Simulation summary

* lanthanum palladium germanide LaPd2Ge2 (I4/mmm, #139): r2SCAN mass density 8.481 g cm⁻³, average nearest-neighbour interatomic distance 2.689 Å, lattice parameter a 4.385 Å, c-axis length 10.12 Å, mean distance d_avg of the 4 nearest atoms from the Pd site 2.536 Å [experiment: a = 4.338, c = 10.063 Å (CeAl2Ga2 type)]
* W2GeSiO8 (C2/m, #12): r2SCAN mass density 8.410 g cm⁻³, average nearest-neighbour interatomic distance 1.837 Å, lattice parameter a 9.263 Å, length of lattice vector b 5.478 Å, c-axis length 4.646 Å, β (conventional cell) 92.40 degrees
* rock-salt LaTe (Fm-3m), -0.75% biaxial strain in the (110) plane: r2SCAN mass density 6.522 g cm⁻³, average nearest-neighbour interatomic distance 3.221 Å, minimum first-shell distance around Te 3.221 Å, longest center-to-vertex distance in the Te coordination polyhedron 3.245 Å, relative change in the (110) interplanar spacing 0.737 % [experiment: unstrained LaTe (cubic, Fm-3m): density = 6.68 g/cm³ (theoretical density)]
* gold thallium oxide AuTlO2 (P4mm, #99): rev-vdW-DF2 mass density 11.63 g cm⁻³, lattice parameter a 4.217 Å, c-axis length 3.478 Å, mean distance d_avg of the 4 nearest atoms from the Tl site 2.579 Å
* W2S3Se (P3m1, #156): PBE+D3(BJ) mass density 8.350 g cm⁻³, average nearest-neighbour interatomic distance 2.430 Å, lattice parameter a 3.184 Å, c-axis length 12.30 Å, mean distance d_avg of the 6 nearest atoms from the W site 2.440 Å
* La2TeO6 (R-3, #148): PBE mass density 6.072 g cm⁻³
* intermetallic TiCd (P4/nmm, #129): r2SCAN mass density 7.068 g cm⁻³, average nearest-neighbour interatomic distance 2.861 Å, lattice parameter a 2.887 Å, c-axis length 9.035 Å, mean distance d_avg of the 12 nearest atoms from the Cd site 3.048 Å [experiment: a = 2.904, c = 8.954 Å (X-ray powder photographs)]
* Cd3B2Si3C2 (P-6m2, #187): PBE mass density 5.233 g cm⁻³, average nearest-neighbour interatomic distance 2.160 Å, lattice parameter a 3.519 Å, mean distance between the Si site and its first-shell neighbors 2.077 Å
* Ge7Sn (Amm2, #38): r2SCAN mass density 5.345 g cm⁻³, average nearest-neighbour interatomic distance 2.482 Å, lattice parameter a 4.095 Å, length of lattice vector b 8.200 Å, c-axis length 11.61 Å, mean distance d_avg of the 4 nearest atoms from the Sn site 2.586 Å
* ZrSe2 (Pca21): r2SCAN mass density 5.903 g cm⁻³, average nearest-neighbour interatomic distance 2.656 Å, lattice parameter a 6.732 Å, length of lattice vector b 6.423 Å, c-axis length 6.483 Å, shortest Zr nearest-neighbor distance 2.606 Å [experiment: ZrSe2 (P-3m1): density = 5.47 g/cm³]
* body-centered cubic Pb: PBEsol mass density 11.53 g cm⁻³, average nearest-neighbour interatomic distance 3.385 Å, lattice parameter a 3.908 Å, mean distance d_avg of the 8 nearest atoms from the Pb site 3.385 Å [experiment: Pb (Fm-3m): density = 11.34 g/cm³ (cast)]
* bismuth tantalum carbide BiTaC2 (R3m, #160): PBE+D3(BJ) mass density 9.279 g cm⁻³, average nearest-neighbour interatomic distance 2.121 Å, lattice parameter a 3.462 Å, c-axis length 21.41 Å, mean distance d_avg of the 4 nearest atoms from the Ta site 2.061 Å
* potassium tantalum niobium oxide K2TaNbO6 (Fm-3m, #225): PBEsol mass density 5.864 g cm⁻³, average nearest-neighbour interatomic distance 2.158 Å, lattice parameter a 7.976 Å, mean distance d_avg of the 12 nearest atoms from the K site 2.820 Å
* PtOS (P4/nmm, #129): PBE+D3(BJ) mass density 10.69 g cm⁻³, average nearest-neighbour interatomic distance 2.280 Å, lattice parameter a 3.594 Å, c-axis length 5.848 Å, mean distance d_avg of the 4 nearest atoms from the Pt site 2.277 Å
* magnesium titanium oxide MgTiO3 (P4mm, #99): LDA mass density 3.404 g cm⁻³, average nearest-neighbour interatomic distance 1.866 Å, lattice parameter a 3.667 Å, c-axis length 4.359 Å, mean distance d_avg of the 5 nearest atoms from the Ti site 1.882 Å [experiment: MgTiO3 (hexagonal, R-3): density = 3.91 g/cm³]
* indium gallium aluminum phosphide InGa2AlP4 (Pm, #6): PBE mass density 3.791 g cm⁻³, average nearest-neighbour interatomic distance 2.404 Å, lattice parameter a 6.878 Å, length of lattice vector b 3.972 Å, c-axis length 6.888 Å, β (conventional cell) 109.4 degrees